CdI2-type hafnium(IV) sulfide by r²SCAN+D3(BJ) => atomic volume 22.2 Å^3/atom
zirconium(IV) selenide (#166) by rev-vdW-DF2 => atomic volume 26.1 Å^3/atom
nickel cyanamide (#166), -4.5% biaxial strain parallel to (0001) by MACE-MPA-0 (machine-learned potential) => atomic volume 9.0 Å^3/atom; vs observed: unstrained NiCN2 (P63/mmc): volume = 9.98 Å³/atom (293 K, diffraction)
SiGe (#69), -0.5% biaxial strain parallel to (001) by AM05 => atomic volume 22.6 Å^3/atom